DFT results

MoReS4 (P-6m2), at 0.5 GPa by PBE+D3(BJ) => computed E$_g$ 0.00 eV
SnSe2 (P6222) by PBEsol (remark: doubtful: the gap is so narrow that the bands may be crossed or inverted) => computed E$_g$ 0.07 eV [measured: SnSe2 (CdI2 type, P-3m1): band gap 0.97 eV (single crystal, 300 K, indirect, forbidden transitions, optical absorption edge)]
O$_3$SrZr (P4mm), on the lattice of SrTiO3 by r2SCAN+rVV10 => computed E$_g$ 4.10 eV
MgZn3O4 (Pm) by RPBE => computed E$_g$ 1.33 eV [measured: MgZn3O4 (alloy, P63mc): band gap 3.83 eV (film, optical absorption)]